First-principles data

With HSE03, we obtain for Cu<sub>2</sub>InGaO<sub>4</sub> (P-3m1, No. 164) (+2.4% equibiaxial strain in (10-10)) a calculated band gap of 1.2 eV. Calculations on MgZn<sub>3</sub>S<sub>4</sub> (P3m1, No. 156) (lattice parameters set to CdZn<sub>3</sub>S<sub>4</sub> values) with HSE06@PBE yield a calculated band gap of 3.4 eV. As measured, Zn0.75Mg0.25S (alloy, P63mc) has a band gap of 3.95 eV (film, 300 K, optical transmission). Calculations on Y<sub>2</sub>GeSiO<sub>7</sub> (Cm, No. 8) (uniaxial [001] strain of -0.5%) with RPBE yield a calculated band gap of 4.6 eV. Calculations on SnBiBr (P3m1, No. 156) (at 1 GPa) with TPSS yield a calculated band gap of 0.0 eV. With HSE06@PBE, we obtain for Ge2NPO (Cc) a calculated band gap of 3.3 eV. Calculations on Li<sub>3</sub>CuF<sub>6</sub> (Pna2<sub>1</sub>, No. 33) with HSE06 hybrid DFT yield a calculated band gap of 3.7 eV. Calculations on La<sub>3</sub>ScO<sub>6</sub> (R3, No. 146) with DFT (PBE) yield a calculated band gap of 4.1 eV. Calculations on K6OBr4 (R-3c) with HSE06@PBE yield a calculated band gap of 3.2 eV.